{"formula": "As3 Sn4", "sg": "R-3m, no. 166", "case": "(10-14) facet", "xc": "r²SCAN+rVV10", "surface energy γ [J/m²]": 0.57}
{"formula": "Cu: the Cu(100) surface with 1 Cu and 2 Si added, structure f45df7", "xc": "PBEsol", "E_rel (start = 0) [eV]": -0.10}
{"formula": "K2Cu9S6", "sg": "C2", "xc": "r2SCAN meta-GGA", "ρ [g/cc]": 4.87, "cohesive energy Ec [eV per atom]": 3.66, "DOS at the Fermi level [per eV per atom]": 0.42}
{"formula": "ilmenite TiSnO3", "xc": "DD-r²SCANH with spin-orbit coupling", "computed E_gap [eV]": 2.33, "observed": "band gap = 1.82 eV (powder, diffuse reflectance)"}
{"formula": "LiCe2Os", "sg": "Fm-3m", "xc": "r²SCAN+rVV10", "heat of formation [eV per atom]": 0.00}
{"formula": "GaN: GaN with 1 C and 1 O added, and 1 N removed, in charge state +2, structure 530d2c", "xc": "PBEsol", "E_rel (start = 0) [eV]": -3.36}
{"formula": "O3 Sr2", "sg": "P4/mmm, no. 123", "case": "(111) facet", "xc": "r²SCAN+rVV10", "remark": "perhaps lowered by a distortion", "surface energy γ [J/m²]": 0.74}
{"formula": "Ag1 Ba1 Bi1", "sg": "P6_3/mmc, no. 194", "xc": "r2SCAN meta-GGA", "atomic volume [Å³ per atom]": 33.5, "observed": "volume = 32.17 Å³/atom (293 K, diffraction)"}